DFT results

PET-OMat-S (machine-learned potential) run on orthorhombic PdCuSnBi (Pmm2) (remark: without LO-TO splitting) finished: highest optical phonon frequency at Γ = 212 1/cm
PBE+U+D3(BJ)-ATM run on tetragonal ZrGeO4 (zirconium orthogermanate) (P4/nbm) (remark: without LO-TO splitting) finished: highest optical phonon frequency at Γ = 768 1/cm [measured: ZrGeO4 (I41/a): highest zone-centre phonon = 802 cm⁻¹ (powder, Raman spectroscopy)]
r2SCAN meta-GGA run on rock-salt CaSe (Fm-3m) (remark: without LO-TO splitting) finished: highest optical phonon frequency at Γ = 182 1/cm [measured: highest zone-centre phonon = 168 cm⁻¹ (single crystal, infrared reflection)]
GFN1-xTB (tight binding) run on rhombohedral SnSi7 (R3) (remark: without LO-TO splitting) finished: highest optical phonon frequency at Γ = 462 1/cm
MS2 run on WS2 (tungsten(IV) sulfide), isolated sheet (remark: without LO-TO splitting) finished: highest optical phonon frequency at Γ = 449 1/cm
DFT (PBEsol) run on tetragonal caesium superoxide (I4/mmm), -1.2% biaxial strain in the (001) plane (remark: without LO-TO splitting) finished: highest optical phonon frequency at Γ = 1189 1/cm [measured: unstrained CsO2 (I4/mmm): highest zone-centre phonon = 1134 cm⁻¹ (powder, 295 K, Raman)]
optB88-vdW run on monoclinic SnSi3 (P21/m) (remark: without LO-TO splitting) finished: highest optical phonon frequency at Γ = 461 1/cm
DFT (PBEsol) run on antifluorite dimagnesium plumbide, -2% uniaxial strain along [110] (remark: without LO-TO splitting) finished: highest optical phonon frequency at Γ = 211 1/cm
PET-OMAD-S (machine-learned potential) run on orthorhombic Sn2GeC2 (Imm2) (remark: without LO-TO splitting) finished: highest optical phonon frequency at Γ = 790 1/cm
PBE+D3(BJ) run on wurtzite GaAs (P63mc), -1.2% biaxial strain in the (0001) plane (remark: without LO-TO splitting) finished: highest optical phonon frequency at Γ = 276 1/cm [measured: GaAs (P63mc): highest zone-centre phonon = 267 cm⁻¹ (nanostructure, Raman scattering at room temperature)]
PET-MAD-S 1.6+D3(BJ) (machine-learned potential) run on hexagonal Zr3Si3N8 (P-6) (remark: without LO-TO splitting) finished: highest optical phonon frequency at Γ = 995 1/cm
PET-OMAD-S (machine-learned potential) run on trigonal GaAlNP (P3m1), -3% biaxial strain in the (10-10) plane (remark: without LO-TO splitting) finished: highest optical phonon frequency at Γ = 696 1/cm
SevenNet-0 (machine-learned potential) run on tetragonal Na2TaNbO6 (P4/mmm) (remark: without LO-TO splitting) finished: highest optical phonon frequency at Γ = 842 1/cm
DFT (PBEsol) run on hexagonal Ni2PAs (P-6m2), +3% biaxial strain in the (0001) plane, other dimensions held (remark: without LO-TO splitting) finished: highest optical phonon frequency at Γ = 302 1/cm
DFT (PBEsol) run on chalcopyrite magnesium silicon nitride, +3% uniaxial strain along [110] (remark: without LO-TO splitting) finished: highest optical phonon frequency at Γ = 860 1/cm [measured: unstrained MgSiN2 (wurtzite-derived orthorhombic, Pna21): highest zone-centre phonon = 1026 cm⁻¹ (powder, Raman)]
DFT (PBEsol) run on trigonal Cu2GaScO4 (P-3m1), on the lattice of Cu2GaAlO4 (remark: without LO-TO splitting) finished: highest optical phonon frequency at Γ = 836 1/cm
SevenNet-l3i5 (machine-learned potential) run on monoclinic CoZrNi2Si4 (Pm) (remark: doubtful: it relaxed to a cell whose proportions differ from the given one's by over 8%; without LO-TO splitting) finished: highest optical phonon frequency at Γ = 494 1/cm
PET-OMAD-S (machine-learned potential) run on TiB12C2 (R-3m) (remark: without LO-TO splitting) finished: highest optical phonon frequency at Γ = 1083 1/cm
PET-OMat-S (machine-learned potential) run on MgPbSe2 (P3m1) (remark: without LO-TO splitting) finished: highest optical phonon frequency at Γ = 248 1/cm
MACE-MPA-0 (machine-learned potential) run on Zn2AgBiO4 (Pmc21) (remark: without LO-TO splitting) finished: highest optical phonon frequency at Γ = 516 1/cm
DFT (PBEsol) run on InGaCdO4 (R3m), on the lattice of InGaZnO4 (remark: without LO-TO splitting) finished: highest optical phonon frequency at Γ = 708 1/cm
SCAN run on TaTe2 (tantalum(IV) telluride), isolated sheet (remark: without LO-TO splitting) finished: highest optical phonon frequency at Γ = 227 1/cm
GFN1-xTB (tight binding) run on monoclinic In2GaAlN4 (P21), +4.5% shear strain between [100] and [010] (remark: without LO-TO splitting) finished: highest optical phonon frequency at Γ = 493 1/cm
PET-MAD-S 1.6 (machine-learned potential) run on InTe (indium(II) telluride), isolated sheet (remark: without LO-TO splitting) finished: highest optical phonon frequency at Γ = 204 1/cm
PET-MAD-S 1.6 (machine-learned potential) run on hexagonal LiHgC12 (P6/mmm) (remark: without LO-TO splitting) finished: highest optical phonon frequency at Γ = 1232 1/cm
DFT (PBEsol) run on NaTi2CSb (P4/mmm) (remark: without LO-TO splitting) finished: highest optical phonon frequency at Γ = 556 1/cm
DFT (PBE) run on GeTiO4 (P-421m) (remark: without LO-TO splitting) finished: highest optical phonon frequency at Γ = 773 1/cm
r2SCAN meta-GGA run on RbN2 (I4/mmm), +1.5% biaxial strain in the (100) plane (remark: without LO-TO splitting) finished: highest optical phonon frequency at Γ = 1995 1/cm
DFT (PBEsol) run on cubic SrCd3F8 (Pm-3m), at 6 GPa (remark: without LO-TO splitting) finished: highest optical phonon frequency at Γ = 416 1/cm
DFT (PBEsol) run on trigonal Zn4S2SeTe (P3m1) (remark: without LO-TO splitting) finished: highest optical phonon frequency at Γ = 328 1/cm
DFT (PBEsol) run on rock-salt BaSe (Fm-3m), +2.4% uniaxial strain along [111] (remark: without LO-TO splitting) finished: highest optical phonon frequency at Γ = 106 1/cm [measured: unstrained BaSe (Fm-3m): highest zone-centre phonon = 100 cm⁻¹ (infrared reflection TO mode)]
PET-OMAD-S (machine-learned potential) run on MoS2 (moly disulfide), isolated sheet, +1.6% uniaxial strain in its plane, at right angles to a shortest lattice vector (remark: without LO-TO splitting) finished: highest optical phonon frequency at Γ = 460 1/cm